First-principles data

1. ordered Sn0.875Si0.125 (space group Cm, #8), -1.5% biaxial strain in the (001) plane: DFT-PBEsol calculated bandgap energy 0.00 eV
2. LiNbS3 (space group C2/m, #12), at 16 GPa: DFT-PBEsol calculated bandgap energy 0.00 eV
3. MgZnSSe (space group P3m1), +1.6% uniaxial strain along [0001], other dimensions held: PBEsol0 calculated bandgap energy 3.54 eV
4. ordered PbSnS1.5Se0.5 (space group R3m, #160), +1.8% shear strain between [0001] and [1-100]: DFT (r2SCAN) calculated bandgap energy 0.33 eV
5. BaTiO3 (space group Amm2), +1.5% uniaxial strain along [001], other dimensions held: GW (G0W0@PBEsol) calculated bandgap energy 3.92 eV [experiment: unstrained BaTiO3 (tetragonal perovskite): band gap = 3.2 eV (approximate value)]
6. Rb2Pd3Se4 (space group Fddd, #70): DFT (r2SCAN) calculated bandgap energy 1.12 eV
7. KGaSe2 (space group I-42d, #122): HSE06@PBE calculated bandgap energy 2.62 eV
8. h-ScN (space group P63/mmc), started as wurtzite: GW (G0W0@PBE) calculated bandgap energy 1.43 eV [experiment: ScN (Fm-3m): band gap = 0.9 eV]
9. BaAl2HfO6 (space group Imm2, #44): HSE06@PBE calculated bandgap energy 5.70 eV
10. lithium fluoride (space group Fm-3m, #225): BLYP calculated bandgap energy 8.56 eV [experiment: band gap = 13.6 eV (direct, at zone centre)]
11. ordered Mg0.5Zn0.5O (space group Cmmm, #65): DFT (LDA) calculated bandgap energy 2.05 eV [experiment: Mg0.5Zn0.5O (alloy): band gap = 4.5 eV (film, metastable solid solution)]
12. PtNi3Ge2Si2 (space group P4mm, #99), -3% biaxial strain in the (001) plane: DFT-PBE calculated bandgap energy 0.00 eV
13. magnesium telluride (space group Fm-3m, #225), at 3 GPa: r2SCAN0 calculated bandgap energy 2.15 eV [experiment: MgTe (phase not stated) at ambient pressure: band gap = 3.6 eV]
14. tungsten disulfide (space group P63/mmc, #194), +1% biaxial strain in the (0001) plane: rSCAN calculated bandgap energy 0.95 eV [experiment: unstrained WS2 (2H, P63/mmc): band gap = 1.35 eV]
15. ordered BaZr0.5Hf0.5O3 (space group P4/mmm, #123): AM05 calculated bandgap energy 3.18 eV
16. LaIn2BO6 (space group R32, #155): hybrid DFT (HSE06) calculated bandgap energy 2.00 eV
17. NbWC (space group P3m1, #156), +1% uniaxial strain along [11-20], other dimensions held: DFT-PBEsol calculated bandgap energy 0.00 eV
18. W4Se5S3 (space group Cm), -2.4% biaxial strain in the (100) plane: HSE06+D3(BJ) calculated bandgap energy 1.40 eV
19. Sb3AlB2P6 (space group Cm, #8), on the lattice of Ga3AlB2P6: DFT-PBE calculated bandgap energy 0.00 eV
20. hexagonal Ge2Sb2Te5 (space group P-3m1): hybrid DFT (HSE06) calculated bandgap energy 0.50 eV [experiment: optical gap = 0.5 eV (hexagonal)]
21. CuGaSTe (space group R3m, #160), +2% uniaxial strain along [0001]: hybrid DFT (HSE06) (remark: doubtful: the step to a band edge, which was taken from another method's bands, may not hold here) calculated bandgap energy 0.94 eV
22. Ca5As3H (space group P63/mcm, #193), +1% biaxial strain in the (0001) plane: DFT (LDA) calculated bandgap energy 0.26 eV
23. ordered In0.5Ga0.5Se0.5Te0.5 (space group Fmmm, #69), +3.6% uniaxial strain along [100], other dimensions held: DFT-PBEsol calculated bandgap energy 0.00 eV
24. bromellite (beryllium oxide), +1.5% uniaxial strain along [0001]: TPSS calculated bandgap energy 7.62 eV [experiment: unstrained BeO (wurtzite, P63mc): band gap = 10.6 eV]